Calculated properties

compound, space group, theory, remark, calculated E_gap [eV], experiment
TiTa2Se2S4, P3m1, r²SCAN+rVV10, -, 0.00, -
Ba2ZrH8, Pnma, hybrid DFT (HSE06), -, 3.84, -
VF3 (vanadium(III) fluoride), P21/c, hybrid DFT (HSE06), -, 2.88, -
GaSnSbO6, P-31c, hybrid DFT (HSE06), -, 3.00, -
AcRu2B2, Fddd, DFT (r2SCAN), -, 0.00, -
NaTm(SeO4)2, P-1, hybrid DFT (HSE06), 4f levels left out, 5.63, -
C20H18N4O12S2, P-1, hybrid DFT (HSE06), -, 3.46, -
TaSe2 (tantalum diselenide), Fmm2, hybrid DFT (HSE06), -, 0.49, "TaSe2 (P63/mmc): band gap = 0 eV (a metal, no gap)"
HfP2O7, Pnnm, hybrid DFT (HSE06), -, 6.79, -
BiCuF6, Fm-3m, hybrid DFT (HSE06), -, 1.71, -
Fe2V(PO4)3, C2/c, r²SCAN+U, -, 1.81, -
Sc2ZnGa2, C2/m, DFT (r2SCAN), -, 0.00, -
C26H36N4O6, P-1, hybrid DFT (HSE06), -, 4.79, -
Gd3Si2S8Br, C2/c, DFT (r2SCAN), -, 2.45, -
LiAgS, Fddd, hybrid DFT (HSE06), -, 2.23, -
MgGaAs, C2, hybrid DFT (HSE06), -, 0.52, -
Au5In2Ga, P1, hybrid DFT (HSE06), -, 0.00, -
Ca3Bi4, Cmcm, hybrid DFT (HSE06), -, 0.00, -
β-Sr2GeN2, -, DFT (r2SCAN), -, 0.00, -
Rb2CdThO4, P2/m, hybrid DFT (HSE06), -, 3.57, -
Fe3Ni3Rh2, Pmmm, hybrid DFT (HSE06), -, 0.00, -
Ca3Ag3Sb2As, P-62m, hybrid DFT (HSE06), -, 0.00, -
Rb3CuGe4, Pmmn, DFT (r2SCAN), -, 1.15, -
MnSn3Br6Cl2, C2/m, hybrid DFT (HSE06), -, 2.71, -